Computed values

Formula, Space group, System, Functional, Remark, Result, observed
HfSn2SSe5, P3m1, -, vdW-DF, doubtful: the differences between the cells may be largely numerical noise or rounding, effective mass of electrons 0.41 m0, -
SrAg6Si2 (strontium silver silicide), P4/mmm, -, PET-OMAD-S (machine-learned potential), -, Voigt–Reuss–Hill shear modulus 30.80 GPa; Young's modulus E in the Hill approximation 82.81 GPa; elastic tensor component C11 129.7 GPa; elastic tensor component C12 46.10 GPa; elastic tensor component C13 84.00 GPa; elastic tensor component C33 119.1 GPa, -
Sn8S4SeTe3, C2/m, -2% uniaxial strain along [001], DFT-r2SCAN, -, E_strained − E_unstrained 1.795 meV atom⁻¹; uniaxial stress (tension positive) -1.002 GPa, -
Zr2VAl3, R-3m, spins alternating (10-11) planes, DFT-r2SCAN, -, net magnetization 0.00 μ_B/atom, -
post-aragonite calcium carbonate, -, -, DFT-PBEsol, doubtful, effective mass of electrons 2.40 m0, -
CoAgInSb (cobalt silver indium antimonide), Pmn2_1, -, TM, -, N(E) within ~0.2 eV of EF 0.449 states/eV per atom, -
Hf3SnSi (hafnium tin silicide), Cmmm, -, DFT-PBEsol, doubtful, N(E) within ~0.2 eV of EF 0.717 states/eV per atom, -
C9Fe3O9Te2, P-1, at 1.5 GPa, rVV10, doubtful, hole effective mass (harmonic mean over directions) 5.203 m0, -
Cr2FeGaN (chromium iron gallium nitride), P4/mmm, -1.2% biaxial strain in the (001) plane, DFT-PBEsol, -, strain along the (001) plane normal 0.727 %, -
Y6As2Sb3Bi, C2/m, -1% biaxial strain in the (001) plane, DFT-r2SCAN, -, longest center-to-vertex distance in the As coordination polyhedron 2.979 Å; strain along the (001) plane normal 0.724 %, -
Ag4Ir5 intermetallic, I4/mmm, on the lattice of Ag4Cu5, DFT (LDA), -, N(E) within ~0.2 eV of EF 0.785 states/eV per atom, -
L12 Fe3Ga, -, -, DFT-PBEsol, -, atomic volume 11.7 Å³ per atom, volume 12.67 Å³/atom (diffraction)
3R-LaCuO2, -, -1.6% biaxial strain in the (10-10) plane, DFT-HSE06, -, calculated VBM–CBM gap 3.72 eV, -
Hf4Si2CN, P-3m1, -, optB88-vdW, -, atomic volume 15.3 Å³ per atom, -
HfFe2Al intermetallic, Fm-3m, -, DFT-PBEsol, -, N(E) within ~0.4 eV of EF 1.031 states/eV per atom; electron spin polarization in an energy window around EF -45.47 %; maximum atom-resolved spin moment 0.480 μ_B, -
CaCoNi3O8 (calcium cobalt nickel oxide), R-3m, -, DFT-HSE06, -, calculated VBM–CBM gap 0.00 eV, -
Na4TeO5, I4, -, DFT-r2SCAN, -, atomic volume 12.6 Å³ per atom, Na4TeO5 (P-1): volume 11.88 Å³/atom (diffraction)
Ba4Ta2O9, P63/m, at 12 GPa, DFT-PBEsol, -, atomic volume 15.5 Å³ per atom, Ba4Ta2O9 (P63/m) at ambient pressure: volume 17.83 Å³/atom (diffraction)
FeAgO4 (iron silver oxide), I-4, -0.8% biaxial strain in the (100) plane, DFT-HSE06, -, maximum atom-resolved spin moment 1.453 μ_B, -
laitakarite (Bi4Se3), R-3m, +1% biaxial strain in the (10-10) plane, r2SCAN+D3(BJ), -, cell parameter along the c axis 41.18 Å; D_calc 8.212 g/cm³; ⟨dNN⟩ 2.943 Å; minimum first-shell distance around Bi 2.878 Å; longest center-to-vertex distance in the Bi coordination polyhedron 3.092 Å; strain along the (10-10) plane normal -0.806 %, "unstrained Bi4Se3 (R-3m): a = 4.27, c = 39.9 Å (single crystal)"
Cu3Bi3Te5Se, Cm, -, DFT-HSE06, "doubtful: the cells may differ in a second way, such as a distortion that only some of them made, so their differences needn't come from the stated change", atomic volume 28.6 Å³ per atom, -
ScIn2GaN4 (scandium indium gallium nitride), Cmmm, -, DFT-r2SCAN, doubtful, hole effective mass (harmonic mean over directions) 0.471 m0, -
C6H8N8O8, C2/m, at 3 GPa, HSE06+D3, -, calculated minimum direct energy gap 1.959 eV; hole effective mass (harmonic mean over directions) 1.052 m0, -
Ta4Ir3 intermetallic, P6/mmm, on the lattice of Ta4Co3, DFT-r2SCAN, -, ⟨dNN⟩ 2.535 Å; mean distance between the iridium site and the 12 closest atoms 2.667 Å, -